Q: What does r2SCAN+D3(BJ) give for a neutral gallium antisite on the aluminum site (site 3 of 5) in GaAl5N6 [Cm] (vs. pure elements, 36 atoms/cell) (remark: doubtful: it includes the strain energy of another functional's geometry)?
A: The formation energy is 1.94 eV.

Q: What does PBE+D3(BJ) give for a nanosheet of tantalum(IV) sulfide [R-3m] (thickness 1 layer)?
A: The work function is 5.05 eV.
Experimentally, TaS2 (P63/mmc) has a work function of 5.6 eV.

Q: What does DFT-PBE give for a (11-20) thin film of ScAlN2 (approximately 9 Å thick, {110} in cubic notation, with gallium replacing the outermost aluminum)?
A: The mean distance to the nearest neighbour is 2.038 Å, the height between the outermost atoms is 7.722 Å and the distance from a replaced site to the nearest atom of the rest of the film is 2.013 Å.

Q: What does BLYP give for the (111) surface of Cu [Fm-3m] (16.4 Å film)?
A: The work function is 4.54 eV.
In experiments on the (111) surface of Cu (Fm-3m), the work function is 4.95 eV (fcc, (111) face).